First-principles data

| compound | space group | system | method | remark | result | experiment |
|---|---|---|---|---|---|---|
| hcp Ru | P63/mmc | +1.5% uniaxial strain along [0001] | DFT-HSE06 | - | density of states within about 0.2 eV of the Fermi energy 0.636 states/eV per atom; average electron speed at the Fermi level 8.166 10⁵ m/s; tension-positive uniaxial stress 9.659 GPa | - |
| AuGaSSe | R3m | on the lattice of InGaSSe | optB88-vdW | - | density of states within about 0.2 eV of the Fermi energy 0.602 states/eV per atom | - |
| CeGa6Ir2La | Amm2 | - | DFT-r2SCAN | - | density of states within about 0.2 eV of the Fermi energy 0.884 states/eV per atom | - |
| Ni3Zn | P4/mmm | - | DFT (LDA) | - | density of states within about 0.2 eV of the Fermi energy 1.368 states/eV per atom; average electron speed at the Fermi level 2.131 10⁵ m/s; DOS spin polarization near EF -53.51 %; maximum spin magnetic moment on a single atom 0.428 μ_B | - |
| GeHf2 | I4/mcm | - | r²SCAN+SOC | - | density of states within about 0.2 eV of the Fermi energy 0.327 states/eV per atom | - |
| GeInN2Zr4 | P-6m2 | - | DFT-r2SCAN | - | density of states within about 0.2 eV of the Fermi energy 0.420 states/eV per atom | - |
| NbTaTi | P3m1 | - | TASK | - | density of states within about 0.2 eV of the Fermi energy 1.260 states/eV per atom; average electron speed at the Fermi level 3.387 10⁵ m/s | - |
| A15 Mo3Sn | Pm-3n | -3% biaxial strain in the (001) plane, other dimensions held | DFT-r2SCAN | - | density of states within about 0.2 eV of the Fermi energy 0.537 states/eV per atom; strain energy 56.68 meV/atom; average in-plane stress (tensile positive) -19.84 GPa | - |
| Se6TiVZr | R3 | - | DFT-HSE06 | - | density of states within about 0.2 eV of the Fermi energy 0.279 states/eV per atom; DOS spin polarization near EF 50.24 %; maximum spin magnetic moment on a single atom 1.693 μ_B | - |
| Al2C2V3W | P3m1 | - | DFT-HSE06 | - | density of states within about 0.2 eV of the Fermi energy 0.413 states/eV per atom | - |
| CoCuInTi | F-43m | - | DFT-r2SCAN | - | density of states within about 0.2 eV of the Fermi energy 0.925 states/eV per atom; average electron speed at the Fermi level 2.490 10⁵ m/s | - |
| AlAuPd2 | P4/mmm | - | DFT-HSE06 | - | density of states within about 0.2 eV of the Fermi energy 0.241 states/eV per atom; average electron speed at the Fermi level 9.823 10⁵ m/s; Voigt–Reuss–Hill shear modulus 48.25 GPa; aggregate Young's modulus Y (VRH) 131.4 GPa; elastic modulus C11 203.9 GPa; elastic modulus C12 126.4 GPa | - |
| IrB | Cmcm | - | DFT (LDA) | - | density of states within about 0.2 eV of the Fermi energy 0.197 states/eV per atom; average electron speed at the Fermi level 5.919 10⁵ m/s | - |
| BLaNRu | P4/nmm | - | r²SCAN+SOC | - | density of states within about 0.2 eV of the Fermi energy 0.419 states/eV per atom | - |
| Al4Pt | R-3m | on the lattice of NiAl4 | DFT-PBEsol | - | density of states within about 0.2 eV of the Fermi energy 0.353 states/eV per atom | - |
| Mo4NbZr | P-3m1 | - | optB86b-vdW | - | density of states within about 0.2 eV of the Fermi energy 0.670 states/eV per atom | - |
| HfPt2Se4Te2 | P-3m1 | - | DFT-HSE06 | doubtful | density of states within about 0.2 eV of the Fermi energy 0.150 states/eV per atom | - |
| TaMo2Si2C5 | P3m1 | - | DFT-PBEsol | - | density of states within about 0.2 eV of the Fermi energy 0.433 states/eV per atom; Voigt–Reuss–Hill shear modulus 73.56 GPa; aggregate Young's modulus Y (VRH) 198.9 GPa; elastic modulus C11 340.6 GPa; elastic modulus C12 129.3 GPa; elastic modulus C13 165.4 GPa | - |
| Ca2Sb | P4/nmm | on the lattice of Y2Sb | HISS | - | density of states within about 0.2 eV of the Fermi energy 0.802 states/eV per atom | - |
| AgBaSr | I4mm | - | WC | - | density of states within about 0.2 eV of the Fermi energy 1.116 states/eV per atom | - |
| NbNiTi | Ima2 | - | DFT-PBEsol | - | density of states within about 0.2 eV of the Fermi energy 1.060 states/eV per atom; Voigt–Reuss–Hill shear modulus 48.13 GPa; aggregate Young's modulus Y (VRH) 132.6 GPa; direction-averaged Drude plasma frequency 3.183 eV; product of resistivity and electron mean free path, averaged over directions 12.22 10⁻¹⁶ Ω m²; Poisson's ratio (Voigt–Reuss–Hill average) 0.378 | - |
| AsAu2CuS4 | I-42m | - | optB88-vdW | - | density of states within about 0.2 eV of the Fermi energy 0.221 states/eV per atom | - |
| SbTiZn2 | P4/mmm | - | DFT-r2SCAN | - | density of states within about 0.2 eV of the Fermi energy 0.622 states/eV per atom; direction-averaged Drude plasma frequency 5.784 eV; ab-plane unscreened plasma frequency 5.908 eV; unscreened plasma frequency along c 5.529 eV; product of resistivity and electron mean free path, averaged over directions 9.940 10⁻¹⁶ Ω m²; ρ0λ within the basal plane 9.649 10⁻¹⁶ Ω m² | - |
| GeSnSr2Zn2 | P-6m2 | - | MS2 | - | density of states within about 0.2 eV of the Fermi energy 0.287 states/eV per atom | - |
| Ag4Nb | I4/m | -2% biaxial strain in the (001) plane | DFT-r2SCAN | - | density of states within about 0.2 eV of the Fermi energy 0.806 states/eV per atom; strain energy 4.586 meV/atom; average in-plane stress (tensile positive) -2.508 GPa | - |
| Sr2AuSb | P4/mmm | - | GAM | - | density of states within about 0.2 eV of the Fermi energy 0.362 states/eV per atom; average electron speed at the Fermi level 6.085 10⁵ m/s; Voigt–Reuss–Hill shear modulus 17.74 GPa; aggregate Young's modulus Y (VRH) 44.57 GPa; ΔE relative to Fm-3m 62.57 meV/atom; Poisson's ratio (Voigt–Reuss–Hill average) 0.256 | - |
| GeLi2STe2 | P3m1 | - | DFT-PBEsol | - | density of states within about 0.2 eV of the Fermi energy 0.410 states/eV per atom; elastic modulus C11 54.83 GPa; elastic modulus C12 53.57 GPa; elastic modulus C13 20.92 GPa; elastic modulus C33 67.54 GPa; elastic modulus C44 24.05 GPa | - |
| BHf5N4 | I4/m | at 6 GPa | HSEsol | - | density of states within about 0.2 eV of the Fermi energy 0.206 states/eV per atom | - |
| CuPtSn2Sr | I-4m2 | - | DFT-HSE06 | - | density of states within about 0.2 eV of the Fermi energy 0.385 states/eV per atom | - |
| MnCu4In | F-43m | - | DFT (LDA) | - | density of states within about 0.2 eV of the Fermi energy 0.316 states/eV per atom; DOS spin polarization near EF 40.04 %; maximum spin magnetic moment on a single atom 3.537 μ_B | MnCu4In (P63mc): ordered moment = 4.5 μB (for Mn, at 22 K, by neutron diffraction) |
| CLa4S2Se | P2/m | - | MS-PBEl | - | density of states within about 0.2 eV of the Fermi energy 0.345 states/eV per atom | - |
| N2TeZr2 | P63/mmc | at 15 GPa | AM05 | - | density of states within about 0.2 eV of the Fermi energy 0.092 states/eV per atom | - |